neodymium iron phosphide (NdFe₅P₃) (Cmcm, no. 63); PBE; E_f: -0.7 eV/atom
Ga₂Al₂N₃P (P3m1, no. 156); PBEsol; DOS within ~0.2 eV of E_F: 0.058 states/eV per atom
tin germanide (SnGe₃) (P3m1, no. 156), (0001) plane strained biaxially by +0.8%; r2SCAN; calculated E_gap: 0.0 eV
GeSc₂Se₂Te₂ (Pmm2, no. 25); PET-OMAD-S (machine-learned potential); E_f: -1.0 eV/atom
BaK2S2 (P-3m1); PBE+D3(BJ) (remark: without LO-TO splitting); highest optical phonon frequency at Γ: 203 cm⁻¹
RbPbI₂Br (P4/mmm, no. 123), external pressure of 3 GPa; PET-OMAD-S (machine-learned potential); volume per atom: 40 Å³/atom
MgGeN2 (P3m1); PBE; volume per atom: 12 Å³/atom
LaCrTeO6 (P-31c), +2.25% uniaxial strain along [11-20]; PBEsol; magnetic moment per atom: 0.3 μB per atom
Cu (I4/mmm); r2SCAN; volume per atom: 12 Å³/atom [experiment: Cu (Fm-3m): volume = 11.81 Å³/atom (diffraction)]
zirconium titanium tin sulfide (Zr₂TiSnS₈) (C2/c, no. 15); r2SCAN+rVV10; conduction-band effective mass: 0.28 m_e
copper aluminum sulfide (Cu₃Al₂S₆) (R3, no. 146); r2SCAN; E_f: -0.7 eV/atom
ThBi₂ intermetallic (P4/nmm, no. 129), external pressure of 4 GPa; r2SCAN; relative volume variation: -5.155 %
lanthanum titanium aluminum oxide (La₃TiAl₂O₉) (P4/mmm, no. 123); SevenNet-l3i5 (machine-learned potential); C44: 93.72 GPa; ν_H: 0.298; longitudinal sound velocity v_l (polycrystalline): 7.048 km s⁻¹; v_t (polycrystal): 3.783 km s⁻¹; elastic-constant Debye temperature T_D: 556.2 K
HgGaTe2 (R-3m); revPBE+D3 (remark: doubtful: it includes the strain energy of another functional's geometry); E_f: -0.2 eV/atom
rock-salt ZrN (Fm-3m); PBE; DOS within ~0.2 eV of E_F: 0.322 states/eV per atom; avg. Fermi velocity v_F: 10.45 10⁵ m/s
zirconium titanium nitride (ZrTiN) (Cmmm, no. 65), +2% [010] uniaxial strain; PBE; longest N–neighbour distance in the first coordination sphere: 2.287 Å; avg. transverse strain ε_T: -0.466 %
LiPdGa₂ intermetallic (P4/mmm, no. 123), P4/mmm configuration, 33% heteroatomic pairs; r2SCAN; DOS within ~0.4 eV of E_F: 0.266 states/eV per atom; energy relative to the ordered Fm3̄m structure: 67.56 meV/atom
HCoO₂ (Cmcm, no. 63); PBEsol; E_f: -1.1 eV/atom
Hf2TiRuN4 (Pmmm); PBE; DOS within ~0.2 eV of E_F: 0.484 states/eV per atom
AlB3N4 (Imm2); GFN1-xTB (tight binding) (remark: doubtful: it relaxed to a cell whose proportions differ from the given one's by over 8%); volume per atom: 12 Å³/atom
indium gallium selenide (InGaSe₂) (P6₃mc, no. 186); PBE+D3(BJ); orientationally averaged effective hole mass (harmonic average): 0.141 m_e; Voigt–Reuss–Hill shear modulus: 16.15 GPa; Hill Young's modulus E_H: 40.67 GPa; C11: 74.12 GPa; C12: 21.63 GPa
Sc2Se2Te (I-4m2); PBEsol; lowest optical-branch frequency at the BZ center (negative for an imaginary mode): 26.13 cm⁻¹
ZrTiSiN (R3m, no. 160); LDA (remark: without LO-TO splitting); highest optical phonon frequency at Γ: 583 cm⁻¹
AuCu I, (001) plane strained biaxially by +1%; EAM (force field); lowest optical-branch frequency at the BZ center (negative for an imaginary mode): 149.3 cm⁻¹